DFT results

Within PBE, MnPtAlSn (space group F-43m) (on the lattice of MnNiAlSn) is found to have a mean nearest-neighbour (NN) spacing of 2.730 angstrom and an average Pt-site bond length (8 nearest neighbors) of 2.730 angstrom. Within LDA, a 2D sheet of antimony trisulfide (Sb2S3) is found to have an EA of 5.16 eV. Within PET-OMat-S (machine-learned potential), LuTaO4 (space group P-4m2) is found to have a lowest q = 0 optical phonon frequency ν_opt (minus sign if imaginary) of -145.3 cm⁻¹. Ba2FeCoO6 (space group Fm-3m) was studied in r2SCAN, where its net spin moment equals 0.69 μB/atom. Within PBEsol, Sn2Si6C7Ge (space group P3m1) (-2% biaxial strain in the (0001) plane) is found to have an atomic volume of 13.0 Å³ per atom. Within PBEsol, Ga3AlP4 (space group R3m) (+6.75% shear strain between [1-100] and [11-20]) is found to have a theoretical bandgap of 0.89 eV. Sr2ZrRuO6 (space group P4/mcc) was studied in MACE-MPA-0 (machine-learned potential), where its atomic volume equals 13.6 Å³ per atom. Cu2CaSi2 (space group I4/mmm) was studied in PBEsol, where its atomic volume equals 15.8 Å³ per atom. Measurements on it find a volume of 16.32 Å³/atom (diffraction). Within PBEsol, VO2 (space group I4/mmm) (-0.5% biaxial strain in the (100) plane) is found to have a DOS within ~0.4 eV of E_F of 0.512 states/eV per atom, a spin polarization near E_F of 44.17 %, a largest local magnetic moment (spin contribution) of 0.707 Bohr magnetons, an E_strained − E_unstrained of 0.152 meV per atom and a mean in-plane stress (negative in compression) of -0.166 GPa. Within LDA+U, rutile MnF2 (space group P42/mnm) is found to have a largest local magnetic moment (spin contribution) of 4.641 Bohr magnetons. In experiments on MnF2 (P42/mnm), the ordered moment is 5 μB (rutile, for Mn). Within PBE, InCuF4 (space group Cmmm) is found to have a ΔH_f of -1.91 eV atom⁻¹. Al5Cu (space group P-3m1) (-4.5% strain along [0001], no Poisson relaxation) was studied in PBEsol, where its mean nearest-neighbour (NN) spacing equals 2.643 angstrom, its smallest first-neighbour distance of aluminum equals 2.524 angstrom and its longest center-to-vertex distance in the Al coordination polyhedron equals 2.809 angstrom. Within PW91, GeScGaTe4 (space group R3m) is found to have a DOS within ~0.2 eV of E_F of 0.416 states/eV per atom. indium antimonide-I was studied in MACE-MPA-0+D3(BJ) (machine-learned potential), where its shear modulus (VRH average) equals 16.92 GPa, its modulus of elasticity (Hill average) equals 45.09 GPa, its single-crystal elastic constant C11 equals 56.50 GPa, its single-crystal elastic constant C12 equals 39.05 GPa, its single-crystal elastic constant C44 equals 26.31 GPa and its VRH Poisson's ratio equals 0.333. In experiments on it, the shear modulus is 22.1 GPa (isotropic average of measured elastic constants), the Young's modulus is 61.9 GPa (zincblende, isotropic polycrystal average), the C11 is 67.2 GPa (ZnS type, single crystal, adiabatic), the C12 is 36.45 GPa (single crystal, 300 K), the C44 is 30.2 GPa (ZnS type, single crystal, adiabatic) and the Poisson's ratio is 0.298 (isotropic average of measured elastic constants). Within RPBE, CuCo (space group P-6m2) is found to have a DOS within ~0.2 eV of E_F of 0.926 states/eV per atom, a mean magnitude of the group velocity on the Fermi surface of 3.387 10⁵ m/s, a spin polarization near E_F of -64.71 % and a largest local magnetic moment (spin contribution) of 1.660 Bohr magnetons. Within PBE+D3(BJ), AlB3N4 (space group Pmm2) is found to have a cell parameter a of 2.640 angstrom, a b-axis lattice constant of 6.383 angstrom, a lattice parameter c of 4.706 angstrom, a crystallographic density D_x of 2.417 g/cc, a mean nearest-neighbour (NN) spacing of 1.500 angstrom and a smallest first-neighbour distance of boron of 1.367 angstrom.